Simulation summary

Within HSE, Rb4O8ICl3 (Imm2, orthorhombic) (+2% [010] uniaxial strain, lateral dimensions fixed) is found to have a calculated electronic band gap of 3.13 eV.
Ti2Sn (P63/mmc, hexagonal) (+2.4% (10-10) biaxial strain) was studied in r²SCAN, where its average volume per atom equals 18.7 A^3/atom. As measured, unstrained Ti2Sn (P63/mmc) has a volume of 17.81 Å³/atom (diffraction).
In3Al4AsP6 (R3m, rhombohedral) was studied in HSE, where its calculated electronic band gap equals 1.30 eV.
Within GGA-PBEsol, Zr2Si (I4/mcm) (+2.4% uniaxial strain along [110]) is found to have an average volume per atom of 19.1 A^3/atom. When unstrained Zr2Si (I4/mcm) is measured, the volume is 19.39 Å³/atom (diffraction).
Within r2SCAN+SOC, MoPd8 (I4/mmm, tetragonal) (+0.75% (001) biaxial strain) (remark: doubtful: the average over energy may be far from the value at the Fermi level itself, and can even change the other way) is found to have a DOS near EF (about ±0.2 eV) of 0.795 states/eV per atom.
Cs2U2O7 (C2/m) (+2.25% biaxial strain in the (001) plane, other dimensions held) was studied in PET-OMat-S (machine-learned potential), where its strain energy per atom equals 11.65 meV per atom and its average of the two in-plane principal stresses (tension taken as positive) equals 3.776 GPa.
PdCu2Al (P4/mmm, tetragonal) was studied in r²SCAN, where its c13 equals 129.7 GPa, its c33 equals 202.1 GPa, its c44 equals 83.42 GPa and its Poisson's ratio (Voigt–Reuss–Hill average) equals 0.346.
Within LDA, Sc2AsSb (Imma) is found to have a calculated electronic band gap of 0.00 eV.